First-principles data

HSEsol predicts that orthorhombic Al6InP5As2 [Imm2, #44] has a calculated band gap of 1.8 eV. PBEsol predicts that trigonal ordered K0.5Li0.5NbSe2 [P-3m1, #164] (+1% [11-20] uniaxial strain) has a calculated band gap of 0.6 eV. GW (G0W0 from PBE) gives BiSb3Se4Te2 [Pm] (+2.4% biaxial strain in the (001) plane) a calculated band gap of 0.4 eV. rev-vdW-DF2 gives rhombohedral ZnPbS2 [R-3m, #166] (-1.5% isotropic strain within the (0001) plane) a calculated band gap of 0.3 eV. PBE predicts that BaPbZr2O6 [Pmm2] has a calculated band gap of 3.3 eV. LDA predicts that orthorhombic chromium(II) orthosilicate [Fddd, #70] (+3% [001] uniaxial strain) has a calculated band gap of 1.3 eV. Experimentally, unstrained Ta2Si (I4/mcm) has a band gap of 0 eV (metallic, no gap). r2SCAN predicts that Ta2Si [I4/mcm] (+2% biaxial strain in the (100) plane) has a calculated band gap of 0.0 eV. HSE06 predicts that tetragonal InAsAl2N4 [P-42m, #111] has a calculated band gap of 0.0 eV. r2SCAN gives Al5P4As [Imm2] (-3% uniaxial strain along [100]) a calculated band gap of 1.5 eV. In experiments on PtSi (phase not stated) at ambient pressure, the band gap is 0 eV (metallic, no gap). vdW-DF-cx gives orthorhombic platinum silicide [Pmmn, #59] (at a pressure of 8 GPa) a calculated band gap of 0.0 eV. HSE06@PBE predicts that MgLa2O4 [I4/mmm] (-0.8% biaxial strain in the (001) plane) has a calculated band gap of 4.1 eV. HSE03 gives monoclinic TaHfO4 [P2_1/c, #14] a calculated band gap of 0.0 eV. WC+SOC gives cubic BiTl2Rb [Fm-3m, #225] (lattice fixed to that of KTl2Bi) a calculated band gap of 0.0 eV. HSE06@PBE gives monoclinic InLiBr2I2 [P2/m, #10] (-1% isotropic strain within the (100) plane) a calculated band gap of 2.1 eV. PBE0@PBE predicts that trigonal MoW2S6 [P3m1, #156] (+1.5% isotropic strain within the (0001) plane) has a calculated band gap of 1.8 eV. PBEsol gives rhombohedral Zn2AuCuGe2 [R3m, #160] (-1% [0001] uniaxial strain) a calculated band gap of 0.0 eV. PBE predicts that orthorhombic ordered Mo0.75W0.25S2 [Pmm2, #25] (+1.6% isotropic strain within the (010) plane) has a calculated band gap of 0.7 eV. HSE06 gives cubic AuInCs2Br6 [Fm-3m, #225] a calculated band gap of 0.0 eV. Measurements on TiO2 (anatase, I41/amd) find a band gap of 3.2 eV. PBE0 gives tetragonal titanium dioxide [P4_2/nmc, #137] a calculated band gap of 4.7 eV. PBE predicts that tetragonal AlGa3Eu [I4mm, #107] (+0.8% [001] uniaxial strain) has a calculated band gap of 0.0 eV. PBE gives tetragonal Ni5Pt6Mn [P4/mmm, #123] (+2% isotropic strain within the (001) plane) a calculated band gap of 0.0 eV. PW91 predicts that rhombohedral Nb4TiC2N3 [R-3m, #166] (at a pressure of 2.5 GPa) has a calculated band gap of 0.0 eV. Experimentally, CoCl2 (R-3m) has an optical gap of 3.35 eV (single crystal, charge-transfer absorption edge). rev-vdW-DF2 gives CoCl2 [P-3m1] (remark: doubtful: the gap is so narrow that the bands may be crossed or inverted) a calculated band gap of 0.0 eV. HSE06@PBE gives a two-dimensional crystal of tin monosulfide (biaxially strained in plane by +3%) a calculated band gap of 1.9 eV.